Within r2SCAN, ordered PtSi0.25Ge0.75 (I4mm) is found to have an average volume per atom of 15.7 Å3/atom.
Li3Mg2 (C2/m) was studied in PBE, where its average volume per atom equals 20.7 Å3/atom.
ordered PtSi0.75Ge0.25 (Pm) was studied in PBEsol, where its average volume per atom equals 15.2 Å3/atom.
Within SevenNet-0 (machine-learned potential), NbO8Sc2Ta (P2) is found to have an average volume per atom of 12.0 Å3/atom.
Within PBE, Al2InN3 (Cmc2_1) is found to have an average volume per atom of 12.2 Å3/atom.
Within SevenNet-0 (machine-learned potential), InO4ScZn (R3m) is found to have an average volume per atom of 13.1 Å3/atom.
Within rev-vdW-DF2, Ge4HfSi2Ta2 (P2) is found to have an average volume per atom of 16.4 Å3/atom.
Within PBE, CoNPd3 (P4/mmm) is found to have an average volume per atom of 13.1 Å3/atom.
Within PET-MAD-S 1.6 (machine-learned potential), SnGeO4 (Cmmm) is found to have an average volume per atom of 10.7 Å3/atom.
Within SCAN, rock-salt AsSc is found to have an average volume per atom of 20.5 Å3/atom. Experimentally, AsSc (Fm-3m) has a volume of 20.39 Å³/atom (diffraction).
Within PBE, ordered Mg0.125Zn0.875S (P3m1) is found to have an average volume per atom of 20.6 Å3/atom.
Within PBEsol, FeS2Se2Ti2 (C2/m) is found to have an average volume per atom of 15.7 Å3/atom.
Within SevenNet-0 (machine-learned potential), Mo3N2Ti (Imm2) is found to have an average volume per atom of 12.4 Å3/atom.
Hf5Mo2N8W (Pm) was studied in LDA, where its average volume per atom equals 10.7 Å3/atom.
N4Si2Zr (P2_1/m) was studied in GFN1-xTB (tight binding), where its average volume per atom equals 12.8 Å3/atom.
Within PBEsol, ScInGa2O6 (R3) is found to have an average volume per atom of 10.8 Å3/atom.